Computed values

Formula, Space group, System, Theory, Remark, Result, observed
A15 Ti3Ir, Pm-3n, "+2% uniaxial strain along [001], other dimensions held", DFT-LDA, -, "density of states within about 0.2 eV of the Fermi level 1.366 states/eV per atom; energy relative to the unstrained cell 3.609 meV/atom; uniaxial stress, positive in tension 4.174 GPa", -
Mn3Fe2Co2, Fmmm, -, PET-OMat-S (machine-learned potential), without LO-TO splitting, highest zone-center phonon frequency 292 cm-1, -
ordered BeGe0.5Si0.5Sb2, No. 82, -, SCAN, doubtful: the gap is so narrow that the bands may be crossed or inverted, calculated smallest direct gap 0.703 eV, -
α-B, R-3m, -, r2SCAN meta-GGA, -, volume 7 Å³/atom, volume 7.32 Å³/atom (diffraction)
Zr5Se4, No. 87, +2% uniaxial strain parallel to [110], DFT (PBEsol), -, "density of states within about 0.2 eV of the Fermi level 0.629 states/eV per atom; energy relative to the unstrained cell 2.235 meV/atom; uniaxial stress, positive in tension 1.691 GPa", -
Hf3Zr3GeSi2, No. 189, cell parameters taken from Hf3Ti3GeSi2, DFT (PBEsol), -, bulk modulus 211 GPa, -
ScTi4Mg5, No. 123, -, PET-OMat-S (machine-learned potential), without LO-TO splitting, highest zone-center phonon frequency 270 cm-1, -
TaPt2Ni, Pmmn, -, HSE06 hybrid DFT, without LO-TO splitting, highest zone-center phonon frequency 211 cm-1, -
RhC4N2H4Br2, No. 65, -, rVV10, -, density of states within about 0.4 eV of the Fermi level 0.133 states/eV per atom; spin polarisation near the Fermi level 36.13 %; largest spin moment on one atom 0.574 μB, -
CsCdSbP2, No. 12, -, DFT (PBEsol), -, volume 29 Å³/atom, -
Ni3Co2, Cmmm, on the lattice of Rh3Co2, DFT (PBEsol), -, net magnetic moment 1.1 μB/atom, -
Zr2NbFe2, Immm, -, DFT (PBEsol), -, bulk modulus 168 GPa, -
Mo4GaTe4Se4, No. 216, (001)-plane biaxial strain: -0.75%, PET-OMat-S (machine-learned potential), -, volume 24 Å³/atom, unstrained Mo4GaTe4Se4 (F-43m): volume 23.03 Å³/atom (diffraction)
C3H9ClSi, No. 11, (100)-plane biaxial strain: +1%, HSE06+D3, -, "calculated smallest direct gap 7.215 eV; energy relative to the unstrained cell -0.050 meV/atom; mean in-plane stress, positive in tension 0.176 GPa", -
NbAg, No. 129, -, HSE06 hybrid DFT, -, density of states within about 0.2 eV of the Fermi level 0.505 states/eV per atom; mean Fermi velocity 6.033 10⁵ m/s, -
BaPd2Cd, No. 59, -, AM05, -, calculated band gap 0.0 eV, -
HgMg2S3, No. 156, -, HLE17, -, hole mass (harmonic mean over directions) 0.576 m_e, -
LaPt, No. 194, -, HISS, -, volume 27 Å³/atom, -
WCu3, No. 225, (001)-plane biaxial strain: -2.4%, PET-OMat-S (machine-learned potential), -, volume 13 Å³/atom, -
Co5Al4Pb, No. 123, -, DFT-LDA, -, volume 12 Å³/atom, -
PbHgSe2, No. 123, -, M06-SX, -, calculated band gap 0.0 eV, -
Sr2CdSb2, No. 36, -, vdW-DF-cx, -, formation energy -0.9 eV/atom, -
PbHfO3, Ima2, -, HSE06 hybrid DFT, -, lattice constant a 5.504 Å; lattice constant b 9.877 Å; lattice constant c 5.531 Å; density 9.581 g/cm³; mean distance to the nearest neighbour 2.112 Å; shortest distance from O to its first shell of neighbours 2.020 Å, -
C18H16N2O4, No. 2, pressurized to 4.5 GPa, EV93, -, hole mass (harmonic mean over directions) 4.608 m_e, -